Computed values

argutite (germanium dioxide), uniaxial [110] strain of -2% by r2SCAN meta-GGA → volume per atom 9.2 Å^3/atom; vs lab value: unstrained GeO2 (P42/mnm): volume 9.21 Å³/atom (diffraction)
BaGe3Si (I4mm) by r2SCAN meta-GGA (remark: doubtful: two programs disagree under PBEsol) → mass per unit volume 5.336 g/cm3, nearest-neighbor distance averaged over all atoms 2.767 angstrom
SrCoO6I (P312) by HSE06 hybrid DFT → volume per atom 13.1 Å^3/atom
NaAlS2 (sodium aluminum sulfide) (R-3m) by DFT (PBEsol) → harmonic average of the effective mass of holes over crystal directions 0.744 m0, Hill shear modulus 41.88 GPa, Young's modulus (Voigt–Reuss–Hill average) 102.9 GPa, c11 142.2 GPa, c12 40.32 GPa
Ru-Ir-Ni compound Ru3IrNi2 (P3m1) by PET-OMat-S (machine-learned potential) → min. optical phonon freq. at Γ (imag. as negative) 73.09 cm^-1
InGa2AlAs4 (indium gallium aluminum arsenide) (R3m) by r2SCAN meta-GGA (remark: doubtful) → static dielectric constant κ 13.2
In5As4Sb (R3m), uniaxial [11-20] strain of +1.5% by r2SCAN meta-GGA → volume per atom 30.0 Å^3/atom
TaNbAsP (Cm) by BEEF-vdW → volume per atom 16.8 Å^3/atom
Ca2SbH (P4/nmm) by DFT-LDA → volume per atom 21.3 Å^3/atom
Mg6La4CuAg (Fmm2) by BEEF-vdW → electronic DOS in a window of about ±0.4 eV centered on the Fermi energy 0.930 states/eV per atom
Pd2PtSn (P4/mmm) by vdW-DF2 → volume per atom 18.8 Å^3/atom
LaInSe2 (lanthanum indium selenide) (P2_1/m) by PET-OMAD-S (machine-learned potential) → formation energy from the elements -1.32 eV/atom